Task: estimate the r2SCAN meta-GGA result for IPPdPt [P3m1, No. 156].
Answer: density 9.479 g/cm³, mean distance to the nearest neighbour 2.595 Å, lattice constant a 3.652 Å, lattice constant c 6.966 Å and mean distance from the P site to its 6 nearest neighbours 2.484 Å

Task: estimate the DFT (PBEsol) result for Fe2Co3Ni3 [P4mm] (+3% biaxial strain in the (110) plane).
Answer: volume 11.0 Å³ per atom

Q: What does DFT (PBE) give for RbCaBr2I [Pmma] (+1.2% uniaxial strain along [001])?
A: The longest distance from Rb to its first shell of neighbours is 4.275 Å and the mean transverse strain is -0.360 %.

Q: What does DFT (PBEsol) give for Co2PtSi6 [Immm, No. 71]?
A: The density of states within about 0.2 eV of the Fermi level is 0.300 states/eV per atom.

Task: estimate the PBE+D3 result for chalcopyrite GaLiTe2.
Answer: volume 30.0 Å³ per atom

Task: estimate the DFT (PBE) result for fluorite CdF2 [Fm-3m, No. 225] (under 8 GPa).
Answer: mean electron mass 0.39 electron masses
Experiment gives CdF2 (Fm-3m) at ambient pressure an electron mass of 0.4 m_e.

Q: What does PBE0 give for BiNaS2 [R-3m, No. 166]?
A: The theoretical band gap is 2.80 eV.
Experiment gives BiNaS2 (alloy, Fm-3m) a band gap of 1.4 eV (nanostructure, optical absorption).

Task: estimate the HSE06 hybrid DFT result for a sheet of In3GaTe4 (+1.5% biaxial strain in its plane).
Answer: electron affinity 4.07 eV

Q: What does DFT (PBEsol) give for AsGaIn3N3 [Amm2, No. 38] (shear strain of +1.5% between the [001] and [100] directions)?
A: The energy relative to the unstrained cell is 0.642 meV/atom and the shear stress is 0.801 GPa.

Q: What does DFT (PBEsol) give for a sheet of I3Sb?
A: The ionization potential is 6.10 eV.

Q: What does SevenNet-0 (machine-learned potential) give for Ba2H3NO6 [P-62m, No. 189] (biaxially strained by +1.2% in the (0001) plane)?
A: The volume is 14.0 Å³ per atom.
Experiment gives unstrained Ba2H3NO6 (P-62m) a volume of 13.09 Å³/atom (150 K, diffraction).

Q: What does DFT (PBE) give for F3O4PSn3 [R3, No. 146] (biaxially strained by -0.5% in the (0001) plane)?
A: The lattice constant a is 12.26 Å, the lattice constant c is 4.733 Å, the density is 4.107 g/cm³, the mean distance to the nearest neighbour is 1.862 Å, the shortest distance from F to its first shell of neighbours is 2.116 Å and the longest distance from F to its first shell of neighbours is 2.321 Å.
Experimentally, unstrained F3O4PSn3 (R3) has a = 11.87, c = 4.69 Å (diffraction).

Q: What does PBEsol+D3 give for As3B2In [P-6m2, No. 187]?
A: The density of states within about 0.4 eV of the Fermi level is 0.298 states/eV per atom.

Q: What does HSE06@PBE give for HfLi2MoO6 [R3, No. 146]?
A: The theoretical band gap is 4.35 eV.

Task: estimate the PBE+D4+SOC result for CdS2Zn [P-4m2, No. 115].
Answer: hole mass (harmonic mean over directions) 0.402 m_e

Task: estimate the PET-OMAD-S (machine-learned potential) result for Li5Cl4Br [I4/mmm] (at 4 GPa).
Answer: volume 15.5 Å³ per atom

Q: What does DFT (PBE) give for AlB5N6 [P3m1, No. 156] (-2% uniaxial deformation along [1-100])?
A: The volume is 6.6 Å³ per atom.

Task: estimate the DFT (PBEsol) result for CNb [P-6m2, No. 187].
Answer: elastic constant C13 145.6 GPa, elastic constant C33 719.6 GPa, elastic constant C44 46.07 GPa, Poisson's ratio (Hill average) 0.337, longitudinal speed of sound in a polycrystal 7.465 km/s and transverse speed of sound in a polycrystal 3.705 km/s
In the lab, CNb (Fm-3m) shows a Poisson's ratio of 0.22 (experiment of Brown et al. 1966).

Q: What does DFT (PBE) give for rock-salt InN?
A: The shear modulus (Hill average) is 95.55 GPa, the Young's modulus (Hill average) is 239.2 GPa, the elastic constant C11 is 252.4 GPa, the elastic constant C12 is 114.6 GPa and the elastic constant C44 is 118.9 GPa.

Task: estimate the HSE06@PBE result for Bi2KLiO6 [R3, No. 146] (cell parameters taken from KLiNb2O6).
Answer: theoretical band gap 1.30 eV

Task: estimate the PET-OMat-S+D3(BJ) (machine-learned potential) result for GaB3N2P2 [Imm2].
Answer: bulk modulus 56 GPa

Q: What does PET-MAD-S 1.6 (machine-learned potential) give for AlAs2Ga2P [I-4m2, No. 119] (biaxially strained by +1% in the (001) plane)?
A: The volume is 22.2 Å³ per atom.

Q: What does Stillinger-Weber (force field) give for Hg2Cd2S3Se [P3m1]?
A: The volume is 25.7 Å³ per atom.

Task: estimate the HSE06@PBE result for Zn3HgSe4 [Pm] (-1% biaxial strain in the (010) plane).
Answer: theoretical band gap 1.57 eV